DFT results

ilmenite-type ZnGeO3 by r²SCAN with independent particles and HSE06's gap, at long wavelengths -> Δn(ω→0) in the IPA 0.021, static refractive index in the independent-particle approximation 1.91
murdochite-type Ni6MnO8 (space group Fm-3m) by r²SCAN+U with independent particles and r²SCAN+U's gap, at long wavelengths -> Δn(ω→0) in the IPA 0.006, static refractive index in the independent-particle approximation 2.35
rhombohedral NaInO2 (space group R-3m) by r²SCAN with independent particles and HSE06's gap, at long wavelengths -> Δn(ω→0) in the IPA 0.071, static refractive index in the independent-particle approximation 1.85
monoclinic V3O7 (space group C2/c) by r²SCAN+U with independent particles and r²SCAN+U's gap, at long wavelengths -> Δn(ω→0) in the IPA 0.098, static refractive index in the independent-particle approximation 2.47
Ca2HgCdS4 (space group I-42m) by r²SCAN+rVV10 with independent particles and HSE06's gap, at long wavelengths -> Δn(ω→0) in the IPA 0.048, static refractive index in the independent-particle approximation 2.19
dolomite-type SrSn(BO3)2 by r²SCAN with independent particles and HSE06's gap, at long wavelengths -> Δn(ω→0) in the IPA 0.065, static refractive index in the independent-particle approximation 1.70
triclinic InSe3 (space group P1) by r²SCAN with independent particles and HSE06's gap, at long wavelengths -> Δn(ω→0) in the IPA 0.397, static refractive index in the independent-particle approximation 2.90
tetragonal Ag2HgSiTe4 (space group I-4) by r²SCAN+rVV10 with independent particles and HSE06's gap, at long wavelengths -> Δn(ω→0) in the IPA 0.004, static refractive index in the independent-particle approximation 3.15
GdScO3 (space group Pnma) by r²SCAN with independent particles and HSE06's gap, at long wavelengths -> Δn(ω→0) in the IPA 0.046, static refractive index in the independent-particle approximation 2.02 [lab value: GdScO3 (Pnma): refractive index = 2.17 (film, ellipsometry at 400 nm)]
cubic CaFe3Ti4O12 (space group Im-3) by r²SCAN+U with independent particles and r²SCAN+U's gap, at long wavelengths -> Δn(ω→0) in the IPA 0.000, static refractive index in the independent-particle approximation 2.51
cubic Mg3HgTe4 (space group P-43m) by r²SCAN with independent particles and G0W0's gap, at long wavelengths -> Δn(ω→0) in the IPA 0.000, static refractive index in the independent-particle approximation 2.39
Ga2Te3 (space group Cc) by r²SCAN with independent particles and HSE06's gap, at long wavelengths -> Δn(ω→0) in the IPA 0.068, static refractive index in the independent-particle approximation 3.16